{"formula": "Mg₃Hf₂", "sg": "R-3m", "xc": "TM", "volume [Å³/atom]": 22}
{"formula": "ordered Ba₀.₅Ca₀.₅Te", "sg": "R3m", "xc": "r2SCAN meta-GGA", "volume [Å³/atom]": 38}
{"formula": "SrC₂-I", "xc": "AM05", "volume [Å³/atom]": 19, "expt.": "volume 19.09 Å³/atom (diffraction)"}
{"formula": "Hf₂TaNbSi₂", "sg": "Immm", "xc": "DFT (PBEsol)", "remark": "doubtful: it relaxed to a cell whose proportions differ from the given one's by over 8%", "volume [Å³/atom]": 17}
{"formula": "Na₂HgSiS₄", "sg": "I-42m", "xc": "MS2", "volume [Å³/atom]": 24}
{"formula": "In₅AlAs₃Bi₃", "sg": "P3m1", "xc": "PET-MAD-S 1.6 (machine-learned potential)", "volume [Å³/atom]": 32}
{"formula": "CsLi₂TeI", "sg": "I4mm", "xc": "PET-OMAD-S (machine-learned potential)", "volume [Å³/atom]": 32}
{"formula": "TiZn₃", "sg": "P4/mmm", "xc": "r2SCAN+SOC", "volume [Å³/atom]": 15, "expt.": "TiZn3 (Pm-3m): volume 15.20 Å³/atom (diffraction)"}
{"formula": "CrRu3", "sg": "Pm-3m", "xc": "HSE06 hybrid DFT", "volume [Å³/atom]": 13}
{"formula": "Ta2WRh", "sg": "Fm-3m", "xc": "rMS-RPBEl", "volume [Å³/atom]": 16}
{"formula": "HfNb₂N", "sg": "P4/nmm", "xc": "r2SCAN+SOC", "volume [Å³/atom]": 15}
{"formula": "W3Mo2C5", "sg": "P-6m2", "xc": "r2SCAN+SOC", "volume [Å³/atom]": 10}
{"formula": "NaO2Cl", "sg": "C2/c", "case": "-0.5% uniaxial strain along [001]", "xc": "MACE-MPA-0 (machine-learned potential)", "volume [Å³/atom]": 16}
{"formula": "2H-TaS₂", "sg": "P6₃/mmc", "xc": "rVV10", "volume [Å³/atom]": 20, "expt.": "volume 19.18 Å³/atom (diffraction)"}
{"formula": "Sr₃Ag₂Mg₂P₄", "sg": "P-3m1", "xc": "PET-OMat-S (machine-learned potential)", "volume [Å³/atom]": 24}
{"formula": "W₂Ga", "sg": "Fmmm", "xc": "DFT (PBEsol)", "volume [Å³/atom]": 15}